DFT results

NbBiO₄ (C2/c), calculated at 300 K by DFT (r2SCAN) => lattice thermal conductivity κL in the a direction 1.8 W/m-K, κL along b 1.5 W/m-K, lattice thermal conductivity along the c axis 1.9 W/m-K
B19 MoIr (Pmma), at 600 K by DFT (r2SCAN) (remark: metallic, and in good metals electrons carry most of the heat; by r2SCAN, their part is 64 W/(m K) at 300 K; the lattice part leaves out scattering by electrons, so may be too high) => lattice contribution to the thermal conductivity 9.8 W/m-K, monoisotopic lattice thermal conductivity 11 W/m-K, phonon thermal conductivity κph in grains of size 100 nm 7.7 W/m-K, thermal diffusivity α (lattice only) 3.5 mm²/s, volumetric heat capacity at constant volume 2.77 MJ/(m³ K), heat-capacity-weighted phonon–phonon linewidth in per cent of frequency 0.81
Ba₂AgP₂O₈ (C2/m), calculated at 300 K by DFT (r2SCAN) => lattice thermal conductivity κL in the a direction 3.2 W/m-K, κL along b 3.2 W/m-K, lattice thermal conductivity along the c axis 2.5 W/m-K
VCr₃Mg₂S₈ (R3̄m), calculated at 300 K by DFT (r2SCAN) => lattice contribution to the thermal conductivity 6.6 W/m-K, monoisotopic lattice thermal conductivity 6.6 W/m-K, phonon thermal conductivity κph in grains of size 100 nm 3.5 W/m-K, thermal diffusivity α (lattice only) 3.4 mm²/s, volumetric heat capacity at constant volume 1.92 MJ/(m³ K), heat-capacity-weighted phonon–phonon linewidth in per cent of frequency 1.2
DySBr (Pmmn), at 600 K by r2SCAN+rVV10 => lattice contribution to the thermal conductivity 1.5 W/m-K, monoisotopic lattice thermal conductivity 1.5 W/m-K, phonon thermal conductivity κph in grains of size 100 nm 1.2 W/m-K, thermal diffusivity α (lattice only) 1.0 mm²/s, volumetric heat capacity at constant volume 1.41 MJ/(m³ K), heat-capacity-weighted phonon–phonon linewidth in per cent of frequency 4.3
MoY₆O₁₂ (R3̄), calculated at 300 K by DFT (r2SCAN) => lattice thermal conductivity κL in the a direction 3.3 W/m-K, κL along b 3.3 W/m-K, lattice thermal conductivity along the c axis 4.4 W/m-K
In₂Se₃ (C2/m), calculated at 300 K by r2SCAN+rVV10 => lattice thermal conductivity κL in the a direction 0.98 W/m-K, κL along b 0.71 W/m-K, lattice thermal conductivity along the c axis 0.88 W/m-K; vs measured: In2Se3 (α1, hexagonal): thermal conductivity = 1.05 W/(m K) (300 K, lattice part); In2Se3 (β, R-3m): thermal conductivity = 60 W/(m K) (in the basal plane, 35 nm thick layer, micro-Raman with FEA)
Zr₇Sr₂O₁₆ (R3̄), calculated at 300 K by DFT (r2SCAN) => lattice contribution to the thermal conductivity 6.0 W/m-K, monoisotopic lattice thermal conductivity 6.1 W/m-K, phonon thermal conductivity κph in grains of size 100 nm 4.1 W/m-K, thermal diffusivity α (lattice only) 2.4 mm²/s, volumetric heat capacity at constant volume 2.52 MJ/(m³ K), heat-capacity-weighted phonon–phonon linewidth in per cent of frequency 2.3
InMg₂SbO₆ (R3), calculated at 600 K by DFT (r2SCAN) => lattice contribution to the thermal conductivity 5.3 W/m-K, monoisotopic lattice thermal conductivity 5.3 W/m-K, phonon thermal conductivity κph in grains of size 100 nm 3.7 W/m-K, thermal diffusivity α (lattice only) 1.5 mm²/s, volumetric heat capacity at constant volume 3.41 MJ/(m³ K), heat-capacity-weighted phonon–phonon linewidth in per cent of frequency 2.7
CrGeTe₃ (R3̄), calculated at 300 K by r2SCAN+rVV10 => lattice contribution to the thermal conductivity 8.5 W/m-K, monoisotopic lattice thermal conductivity 8.8 W/m-K, phonon thermal conductivity κph in grains of size 100 nm 4.2 W/m-K, thermal diffusivity α (lattice only) 6.1 mm²/s, volumetric heat capacity at constant volume 1.39 MJ/(m³ K), heat-capacity-weighted phonon–phonon linewidth in per cent of frequency 0.90; vs measured: thermal conductivity = 1.477 W/(m K) (polycrystal, 300 K, less the electrons' part, total conductivity less the Wiedemann-Franz electronic part)
Y₂SrSi₃O₁₀ (P1̄), calculated at 600 K by DFT (r2SCAN) => lattice thermal conductivity κL in the a direction 2.0 W/m-K, κL along b 1.7 W/m-K, lattice thermal conductivity along the c axis 1.9 W/m-K
MnZnY₂O₆ (P2₁/c), calculated at 300 K by r2SCAN+U => lattice thermal conductivity κL in the a direction 4.9 W/m-K, κL along b 4.7 W/m-K, lattice thermal conductivity along the c axis 5.1 W/m-K